DFT results

orthorhombic Cu4Y3Si3Ge in No. 44 by SevenNet-0 (machine-learned potential) -> ΔE_f -0.66 eV atom⁻¹
Pt5PdS12 in C2/m by LDA (remark: doubtful: it includes the strain energy of another functional's geometry) -> ΔE_f -0.55 eV atom⁻¹
orthorhombic Al3NiY in No. 62 by r2SCAN -> ΔE_f -0.64 eV atom⁻¹; vs experiment: formation enthalpy = -299 kJ/mol (high-temperature direct synthesis calorimetry)
Sr3BiS4 in I4/mmm by MACE-MPA-0 (machine-learned potential) -> ΔE_f -1.64 eV atom⁻¹
cubic V4SbSe8 in No. 216 by optPBE-vdW (remark: doubtful: it includes the strain energy of another functional's geometry) -> ΔE_f -0.60 eV atom⁻¹
monoclinic Al3Pd7 in No. 12 by vdW-DF3-opt1 (remark: doubtful: it includes the strain energy of another functional's geometry) -> ΔE_f -0.76 eV atom⁻¹
LaRhPdIn2 in P4/nmm by vdW-DF3-opt1 (remark: doubtful: it includes the strain energy of another functional's geometry) -> ΔE_f -0.61 eV atom⁻¹
orthorhombic GaInS3 in No. 36 by r2SCAN (remark: doubtful: it includes the strain energy of another functional's geometry) -> ΔE_f -0.80 eV atom⁻¹
orthorhombic Sn3Fe2V in No. 65 by PET-OMat-S (machine-learned potential) -> ΔE_f 0.02 eV atom⁻¹
rhombohedral Cu2AgNi in No. 160 by PBEsol -> ΔE_f 0.13 eV atom⁻¹
rhombohedral ordered Ge1.5Si1.5C4 in No. 160 by LDA (remark: doubtful: it includes the strain energy of another functional's geometry) -> ΔE_f 0.36 eV atom⁻¹
cubic BiAuSr in No. 216 by BEEF-vdW (remark: doubtful: it includes the strain energy of another functional's geometry) -> ΔE_f -0.67 eV atom⁻¹